Computed values

α-V2O5 (Pmmn), neutral V vacancy, 28-atom cell by PBE → calculated maximum bandgap in the neighbourhood of the Fermi energy 0.493 eV, calculated electronic gap between occupied and empty levels 0.316 eV [experiment: undoped V2O5 (orthorhombic alpha-V2O5, Pmmn): optical gap = 2.47 eV (powder, UV-Vis absorption)]
Hg₂Zn₃S₅ (Cm), nitrogen replacing sulfur (N_S) (site 2 of 5), site fraction 1/15 by PBEsol (remark: doubtful: it relaxed to a cell whose proportions differ from the given one's by over 8%) → calculated maximum bandgap in the neighbourhood of the Fermi energy 0.429 eV, calculated electronic gap between occupied and empty levels 0.000 eV